Calculated properties

* ZrVN2 in P3m1, on the lattice of NbVN2: PET-OMAD-S (machine-learned potential) (remark: without LO-TO splitting) highest phonon wavenumber at q = 0 (without LO–TO splitting) 622 cm⁻¹
* Ti2TaCu3 in #156: PET-OMat-S (machine-learned potential) (remark: without LO-TO splitting) highest phonon wavenumber at q = 0 (without LO–TO splitting) 243 cm⁻¹
* CrMnO3 in #146: PET-OMat-S (machine-learned potential) (remark: without LO-TO splitting) highest phonon wavenumber at q = 0 (without LO–TO splitting) 598 cm⁻¹
* Pb4SSeTe2 in #10: PET-OMat-S (machine-learned potential) (remark: without LO-TO splitting) highest phonon wavenumber at q = 0 (without LO–TO splitting) 144 cm⁻¹
* ordered Zr0.5Ti0.5O2 in #119, [001] axis strained by +3%, remaining dimensions unchanged: rigid-ion Morse (force field) (remark: without LO-TO splitting) highest phonon wavenumber at q = 0 (without LO–TO splitting) 911 cm⁻¹ [measured: unstrained Zr0.5Ti0.5O2 (zirconium titanate, Zr/Ti disordered, Pbcn): highest zone-centre phonon = 790 cm⁻¹ (powder, Raman spectroscopy)]
* RbZn4As3 in P4/mmm: PET-OMat-S (machine-learned potential) (remark: without LO-TO splitting) highest phonon wavenumber at q = 0 (without LO–TO splitting) 212 cm⁻¹
* ordered ZnSe0.5Te0.5 in #156, (0001) in-plane biaxial strain of +3%, no out-of-plane cell relaxation: Stillinger-Weber (force field) (remark: without LO-TO splitting) highest phonon wavenumber at q = 0 (without LO–TO splitting) 295 cm⁻¹
* Au2Pd2SnSb in #25: MACE-MPA-0 (machine-learned potential) (remark: doubtful: it relaxed to a cell whose proportions differ from the given one's by over 8%; without LO-TO splitting) highest phonon wavenumber at q = 0 (without LO–TO splitting) 180 cm⁻¹
* Y2Pt2AsSb in #160: MACE-MPA-0 (machine-learned potential) (remark: without LO-TO splitting) highest phonon wavenumber at q = 0 (without LO–TO splitting) 178 cm⁻¹
* GaAl2BAs4 in #25: MACE-MPA-0 (machine-learned potential) (remark: without LO-TO splitting) highest phonon wavenumber at q = 0 (without LO–TO splitting) 417 cm⁻¹
* SbNbO4 in #14: r2SCAN (remark: without LO-TO splitting) highest phonon wavenumber at q = 0 (without LO–TO splitting) 893 cm⁻¹
* ordered Ga0.5Al0.5P in #160, lattice parameters set to GaAlAs2 values: PBE (remark: without LO-TO splitting) highest phonon wavenumber at q = 0 (without LO–TO splitting) 362 cm⁻¹
* IrCoSi2 in Pmc21: MACE-MPA-0 (machine-learned potential) (remark: without LO-TO splitting) highest phonon wavenumber at q = 0 (without LO–TO splitting) 412 cm⁻¹
* AgAlSSe in R3m, +3% biaxial strain in the (0001) plane, other dimensions held: r2SCAN+D3(BJ) (remark: without LO-TO splitting) highest phonon wavenumber at q = 0 (without LO–TO splitting) 522 cm⁻¹
* L10 iron platinum, (001) biaxial strain, ε = +1%: MEAM (force field) (remark: without LO-TO splitting) highest phonon wavenumber at q = 0 (without LO–TO splitting) 225 cm⁻¹
* WC-type NbN in P-6m2, -3.6% biaxial strain in the (10-10) plane, other dimensions held: PET-OMat-S (machine-learned potential) (remark: without LO-TO splitting) highest phonon wavenumber at q = 0 (without LO–TO splitting) 636 cm⁻¹